Calculations on CdSn₃O₄ (P4mm) with SCAN yield an electron effective mass of 0.94 m0.
With r²SCAN+D3(BJ), we obtain for Zn₂Cd₄SeTe₅ (Pmm2) a theoretical lowest direct bandgap of 1.136 eV.
Calculations on ordered Ge₀.₂₅Si₀.₇₅ (Imm2) ((010) in-plane biaxial strain of +1%) with PBEsol yield an atomic volume of 21.1 Å³/atom.
Calculations on Pb₂ZrNbO₆ (Pmm2) with PBE yield a mass density of 8.017 g cm⁻³, an average nearest-neighbour interatomic distance of 2.124 angstrom, a lattice parameter a of 4.155 angstrom, a b-axis lattice constant of 8.263 angstrom, a unit cell dimension c of 4.190 angstrom and an average of the 5 shortest interatomic distances from the Nb site of 2.033 angstrom.
Calculations on InPS4 (I-4) with PET-OMAD-S (machine-learned potential) yield an atomic volume of 24.0 Å³/atom. As measured, it has a volume of 23.87 Å³/atom (diffraction).
Calculations on zincblende Si₀.₅Ge₀.₅ (F-43m) with revPBE+SOC yield an atomic volume of 22.5 Å³/atom.
Calculations on VCuI₂F (C2/m) with PBEsol yield a lattice parameter a of 7.942 angstrom, a b-axis lattice constant of 7.521 angstrom, a unit cell dimension c of 7.671 angstrom, a mass density of 5.741 g cm⁻³, an average nearest-neighbour interatomic distance of 2.404 angstrom and a conventional unit-cell parameter β of 102.1 °.
Calculations on WC-type NbN (P-6m2) with PBE yield a mean density of states in a window of roughly ±0.2 eV centred on EF of 0.113 states/eV per atom and an E − E_rocksalt of -173.9 meV atom⁻¹.
Calculations on TiTaRe2 (Pmmm) (+2% biaxial strain in the (010) plane) with PBE yield a mean density of states in a window of roughly ±0.2 eV centred on EF of 0.512 states/eV per atom.
With PBEsol, we obtain for tetragonal SrSnO3 (I4/mcm) an electron effective mass of 0.29 m0.
Calculations on BaSrHf₂O₆ (Imm2) (at 20 GPa) with r2SCAN yield an atomic volume of 12.8 Å³/atom.
With LDA, we obtain for CoNiCu₂ (P4mm) an atomic volume of 10.5 Å³/atom.
With SevenNet-0+D3(BJ) (machine-learned potential), we obtain for In2Ga2PSbAs2 (C2) (+0.5% uniaxial strain along [010]) an atomic volume of 26.1 Å³/atom.
With Stillinger-Weber (force field), we obtain for mercury sulfide (HgS) (P6₃mc) (remark: without LO-TO splitting) an ω_max(Γ) of 349 cm⁻¹. Experimentally, HgS (P3121) has a highest zone-centre phonon of 342 cm⁻¹ (Raman and infrared spectroscopy).
Calculations on TaSiC₂ (P6₃mc) with PBE yield an enthalpy of formation of 0.07 eV atom⁻¹.
Calculations on defect chalcopyrite mercury gallium selenide with PET-OMAD-S (machine-learned potential) yield an enthalpy of formation of -0.49 eV atom⁻¹.
Calculations on sodium hydride (NaH) (Fm-3m) with HSE03 yield a theoretical lowest direct bandgap of 5.573 eV.
With PBE, we obtain for zinc-blende InP (F-43m) (-3% uniaxial strain along [110]) a strain energy Es of 6.562 meV atom⁻¹ and a uniaxial tensile stress (negative in compression) of -2.667 GPa.
With r2SCAN, we obtain for TaWSe₄ (P-6m2) (+1.5% biaxial strain parallel to (0001), zero out-of-plane strain) a mean density of states in a window of roughly ±0.2 eV centred on EF of 0.398 states/eV per atom.
Calculations on ordered Mg₀.₅Zn₀.₅O (Pmc2₁) with RPBE yield an enthalpy of formation of -1.98 eV atom⁻¹.
With PBE, we obtain for BaCaSn2O6 (P4/mmm) a mass density of 6.036 g cm⁻³, an average nearest-neighbour interatomic distance of 2.219 angstrom, a lattice parameter a of 4.128 angstrom, a unit cell dimension c of 8.247 angstrom and an average of the 6 shortest interatomic distances from the Sn site of 2.064 angstrom.
Calculations on ZrMoSi₄ (P2) with SevenNet-l3i5 (machine-learned potential) yield an atomic volume of 15.0 Å³/atom.
With PBEsol, we obtain for K₅AgSe₃ (P-62m) an electron effective mass of 0.26 m0.
Calculations on sodium titanium disulfide (NaTiS₂) (R-3m) with PET-OMat-S (machine-learned potential) yield a lowest optical-branch frequency at the BZ center (negative for an imaginary mode) of 145.8 cm⁻¹.
With PBEsol, we obtain for Li₂Sn₂O₅ (Ccc2) (ε_[010] = +1%, uniaxial) a longest Sn–X distance (X = first-shell neighbor) of 2.006 angstrom and an average strain perpendicular to the loading direction of -0.466 %.
With r2SCAN, we obtain for Al₃B₅As₈ (Cm) ((010) in-plane biaxial strain of +2%) a lattice parameter a of 12.97 angstrom, a b-axis lattice constant of 3.545 angstrom, a unit cell dimension c of 12.47 angstrom, a mass density of 4.257 g cm⁻³, an average nearest-neighbour interatomic distance of 2.091 angstrom and a smallest first-neighbour distance of aluminum of 2.193 angstrom.
With PBE, we obtain for trigonal Se (P3121) a theoretical band gap of 0.87 eV. Experimentally, Se (P3121) has a band gap of 1.79 eV.
With CHGNet 0.3.0 (machine-learned potential), we obtain for MnFeTe₂ (P-3m1) (ε_[0001] = +1%, uniaxial) an atomic volume of 19.8 Å³/atom.
Calculations on LiMn₂O₃ (C2/c) with r²SCAN+rVV10 (remark: not the ground state) yield an atomic volume of 9.6 Å³/atom.
Calculations on SrCaTa2O6 (P4/mmm) with HSE06 yield a theoretical band gap of 0.00 eV.
Calculations on wurtzite AlSb (P63mc) (+1.5% biaxial strain in the (0001) plane) with GW (G0W0@PBE) yield a theoretical lowest direct bandgap of 1.443 eV. Experimentally, unstrained AlSb (zincblende, F-43m) has a smallest direct gap of 2.22 eV (298 K, electroreflectance).
With vdW-DF-C09, we obtain for LiFeN (P6₃mc) (ε_[0001] = +1.5%, uniaxial) (remark: without LO-TO splitting) an ω_max(Γ) of 725 cm⁻¹.